Computed values

cristobalite-type germanium oxide(001) surface [P41212, tetragonal], 7.3 Å thick | HSE06@PBE | ionisation energy: 9.49 eV
rhombohedral HfTiCN [R3m, rhombohedral] | r2SCAN | electronic DOS in a window of about ±0.4 eV centered on the Fermi energy: 0.265 states/eV per atom
trigonal Cd2CaP2(11-20) surface [P-3m1, trigonal], 4.3 Å thick | PBE0@PBE | calculated E_gap: 2.43 eV [experiment: bulk Cd2CaP2 (P-3m1): band gap 1.58 eV (powder, photoluminescence)]
hexagonal BiRu3Hf3AsP [P-6, hexagonal] | SCAN (remark: doubtful: it includes the strain energy of another functional's geometry) | E_f: -0.72 eV atom⁻¹